Simulation summary

InMg₂CuSe₄ (Cm) by r²SCAN → formation energy -0.98 eV/atom
Ca₃C₃Br₂ (Cmcm) by r²SCAN → formation energy -1.06 eV/atom
Zn₂Ag₉K (I4₁/amd) by r²SCAN → formation energy 0.00 eV/atom
SrLaNiRuO6 (Pc) by r²SCAN+rVV10 → formation energy -2.38 eV/atom
ScBC (Cmcm) by r²SCAN → formation energy -0.62 eV/atom
Tl₂Co₂Th₃ (Cmmm) by r²SCAN → formation energy -0.22 eV/atom
Ca₅Sb₃Cl (P6₃/mcm) by r²SCAN+rVV10 → formation energy -1.55 eV/atom
A15 HgTi₃ by r²SCAN → formation energy -0.14 eV/atom
Co₄ScGe₆ (R3̄m) by r²SCAN → formation energy 0.16 eV/atom
In₂Cd₃Se₆ (R3) by r²SCAN → formation energy -0.73 eV/atom
InBi (indium bismuthide) (Fm3̄m) by r²SCAN+rVV10 → formation energy 0.02 eV/atom
HfGe (Pnma) by r²SCAN → formation energy -0.69 eV/atom
CoV₈ (I4/mmm) by r²SCAN → formation energy -0.07 eV/atom
YMnNi4 (F-43m) by r²SCAN → formation energy -0.32 eV/atom
MnO (manganese(II) oxide) (I4̄m2) by r²SCAN+rVV10 → formation energy -1.94 eV/atom; vs observed: MnO (Fm-3m): formation enthalpy -385.2 kJ/mol (powder, tabulated thermochemical value)
MoCoB (Pnma) by GGA-PBEsol → formation energy -0.51 eV/atom